First-principles data

At the PBE level, NiFe (P4mm) (-1.5% (001) biaxial strain) shows a volume of 11.1 Å³/atom. When unstrained NiFe (P4/mmm) is measured, the volume is 11.49 Å³/atom (diffraction).

According to PBEsol, Mg3SSeTe (Imm2) has a volume of 27.0 Å³/atom.

At the PET-OMat-S (machine-learned potential) level, LaYGa2O6 (P4/mmm) shows a volume of 11.6 Å³/atom.

At the SevenNet-l3i5 (machine-learned potential) level, hawleyite (CdS) shows a volume of 26.2 Å³/atom. Experimentally, CdS (F-43m) has a volume of 24.81 Å³/atom (diffraction).

At the GFN1-xTB (tight binding) level, Mo4S7Se (P3m1) (remark: doubtful: it relaxed to a cell whose proportions differ from the given one's by over 8%) shows a volume of 18.2 Å³/atom.

At the r2SCAN level, fluorite-type CoSi2 shows a volume of 12.5 Å³/atom. When it is measured, the volume is 12.87 Å³/atom (diffraction).

At the SevenNet-l3i5 (machine-learned potential) level, Na2LiGa3S3Se3 (P31c) shows a volume of 20.2 Å³/atom.

At the SevenNet-l3i5 (machine-learned potential) level, CdMgAl4O8 (F-43m) shows a volume of 10.4 Å³/atom.

At the PBE level, TiCrC2 (R-3m) (+1% uniaxial strain along [11-20]) (remark: doubtful) shows a volume of 9.2 Å³/atom.

According to PET-MAD-S 1.6 (machine-learned potential), In2AlAsSb2 (Pm) has a volume of 30.8 Å³/atom.

According to r2SCAN+D3(BJ), gamma-Si3N4 (-0.75% (001) biaxial strain) has a volume of 8.1 Å³/atom. Experimentally, unstrained Si3N4 (P63/m) has a volume of 10.40 Å³/atom (295 K, diffraction).

According to PBE, CrP (P-6m2) has a volume of 12.3 Å³/atom. Experimentally, CrP (Pnma) has a volume of 12.47 Å³/atom (diffraction).

At the PBEsol level, InGaAlSb3 (P3m1) shows a volume of 30.8 Å³/atom.

At the PBE+D3(BJ) level, TiSn3Se8 (P-3m1) (uniaxially strained by +2% along [1-100]) shows a volume of 24.6 Å³/atom.

According to PET-OMAD-S (machine-learned potential), Ru5Pt3 (Pmm2) has a volume of 13.9 Å³/atom.

At the r2SCAN level, IrCo3Si8 (R-3m) (pressure: 7.5 GPa) shows a volume of 12.7 Å³/atom.

At the MACE-MPA-0 (machine-learned potential) level, Co6RuPtC2 (P4/mmm) shows a volume of 10.6 Å³/atom.

According to PET-OMat-S (machine-learned potential), Ga3Pb (Pm-3m) has a volume of 22.9 Å³/atom.

According to vdW-DF-cx, ordered In0.75Ga0.25N (P3m1) has a volume of 14.9 Å³/atom.

At the PBE level, Na2HgO2 (I4/mmm) (+1.6% (001) biaxial strain) shows a volume of 16.7 Å³/atom. When unstrained Na2HgO2 (I4/mmm) is measured, the volume is 15.58 Å³/atom (diffraction).

According to SevenNet-l3i5 (machine-learned potential), ordered Hf0.5Zr0.5SiO4 (I-4m2) has a volume of 11.2 Å³/atom.

According to LDA, wüstite (FeO) has a volume of 9.2 Å³/atom. Experimentally, it has a volume of 10.12 Å³/atom (298 K, diffraction).

According to PBEsol, Mo2Pt4NiSi5 (Pm) (-1% uniaxial strain along [001]) has a volume of 14.4 Å³/atom.

According to PBE+D3(BJ), GaAl2N3 (I-4m2) has a volume of 11.0 Å³/atom.